Task: estimate the DFT-r2SCAN result for LaBiO₂Se (P4/mmm, #123).
Answer: cell volume per atom 19.7 Å³ per atom

Task: estimate the r²SCAN+U+rVV10 result for CuCr₂O₇ (copper dichromate) (C2/c, #15).
Answer: cell volume per atom 13.9 Å³ per atom

Q: What does HSEsol give for magnesium aluminum carbide (MgAl₂C₂) (P4₂/nmc, #137)?
A: The cell volume per atom is 12.0 Å³ per atom.
In experiments on MgAl2C2 (P-3m1), the volume is 11.49 Å³/atom (298 K, diffraction).

Q: What does r²SCAN+rVV10 give for calcium scandium indium sulfide (Ca₃Sc₈In₃S₁₆) (C2/m, #12)?
A: The cell volume per atom is 21.9 Å³ per atom.

Task: estimate the DFT-r2SCAN result for ZrMo3N3 (P4mm).
Answer: cell volume per atom 11.6 Å³ per atom

Q: What does DFT-r2SCAN give for TiBeSi (Pnma)?
A: The cell volume per atom is 12.3 Å³ per atom.

Q: What does DFT-r2SCAN give for BaZn2(AsO4)2 (P21/c)?
A: The cell volume per atom is 16.0 Å³ per atom.
Experimentally, it has a volume of 15.90 Å³/atom (diffraction).

Task: estimate the DFT-r2SCAN result for lutetium copper aluminum sulfide (Lu₂Cu₃AlS₆) (P31m, #157).
Answer: cell volume per atom 19.2 Å³ per atom

Q: What does DFT-r2SCAN give for protactinium cobalt hydride (PaCo₅H₂) (Cmmm, #65)?
A: The cell volume per atom is 11.0 Å³ per atom.

Task: estimate the DFT-r2SCAN result for V₂CH₂ (P-3m1, #164).
Answer: cell volume per atom 7.3 Å³ per atom

Task: estimate the DFT-r2SCAN result for Sr₈CuCoFe₆O₂₄ (Pm-3m, #221).
Answer: cell volume per atom 11.2 Å³ per atom

Task: estimate the DFT-r2SCAN result for silver vanadium oxide (Ag₂VO₄) (R-3m, #166).
Answer: cell volume per atom 12.8 Å³ per atom

Q: What does r²SCAN+rVV10 give for 3C-germanium carbide?
A: The cell volume per atom is 11.8 Å³ per atom.

Task: estimate the DFT-r2SCAN result for CaLaCo2Al4 (P21/m).
Answer: cell volume per atom 18.8 Å³ per atom

Task: estimate the DFT-HSE06 result for lambda-tantalum pentoxide.
Answer: cell volume per atom 12.3 Å³ per atom
When Ta2O5 (Pmmm) is measured, the volume is 12.73 Å³/atom (diffraction).

Q: What does DFT-r2SCAN give for MnFeSi₂Te₂ (C2/m, #12)?
A: The cell volume per atom is 19.7 Å³ per atom.

Task: estimate the DFT-r2SCAN result for potassium gallium tungsten telluride (KGaW₆Te₆) (P-6, #174).
Answer: cell volume per atom 26.4 Å³ per atom

Task: estimate the DFT-r2SCAN result for NaTa2N3 (P63/mmc).
Answer: cell volume per atom 11.4 Å³ per atom

Task: estimate the DFT-r2SCAN result for Ta₂C (tantalum hemicarbide) (Cmce, #64).
Answer: cell volume per atom 13.8 Å³ per atom
Experiment gives Ta2C (P-3m1) a volume of 13.77 Å³/atom (293 K, diffraction).

Q: What does DFT-HSE06 give for thallium yttrium oxide (Tl₃Y₅O₁₂) (Pba2, #32)?
A: The cell volume per atom is 14.8 Å³ per atom.

Q: What does DFT-r2SCAN give for the W-Tc-Ir compound WTcIr₂ (Cmcm, #63)?
A: The cell volume per atom is 14.4 Å³ per atom.

Task: estimate the DFT (LDA) result for the Pa-Pd-Bi compound PaPd₆Bi (P4/mmm, #123).
Answer: cell volume per atom 16.6 Å³ per atom

Q: What does r²SCAN+rVV10 give for hafnium cobalt antimonide (Hf₉Co₆Sb₁₀) (P-4, #81)?
A: The cell volume per atom is 20.9 Å³ per atom.

Task: estimate the DFT-r2SCAN result for the Ca-Mg-Cu compound Ca₆MgCu₂₂ (Fm-3m, #225).
Answer: cell volume per atom 15.8 Å³ per atom

Q: What does DFT-HSE06 give for LiMg₇V₁₅AsO₃₂ (Cm, #8)?
A: The cell volume per atom is 10.6 Å³ per atom.

Task: estimate the DFT-r2SCAN result for the Ta-Mn compound TaMn₂ (Fd-3m, #227).
Answer: cell volume per atom 13.8 Å³ per atom
When TaMn2 (P63/mmc) is measured, the volume is 13.26 Å³/atom (diffraction).

Q: What does DFT-HSE06 give for gallium aluminum phosphide (GaAlP₂) (Pmc2₁, #26)?
A: The cell volume per atom is 20.5 Å³ per atom.

Task: estimate the r²SCAN+U result for BiCrO₃ (bismuth chromite) (Pnma, #62).
Answer: cell volume per atom 11.7 Å³ per atom
In experiments on BiCrO3 (C2/c), the volume is 11.77 Å³/atom (80 K, diffraction).

Q: What does r²SCAN+U give for magnesium iron oxide (Mg₄FeO₅) (Cm, #8)?
A: The cell volume per atom is 9.5 Å³ per atom.

Task: estimate the DFT-r2SCAN result for cadmium aluminum oxide (Cd₄Al₆O₁₃) (Iba2, #45).
Answer: cell volume per atom 10.6 Å³ per atom

Task: estimate the r²SCAN+rVV10 result for indium gallium arsenide (In₄GaAs₅) (I-4m2, #119).
Answer: cell volume per atom 27.0 Å³ per atom

Q: What does DFT-r2SCAN give for gold titanium nitride (Au₃Ti₆N₄) (R3m, #160)?
A: The cell volume per atom is 12.5 Å³ per atom.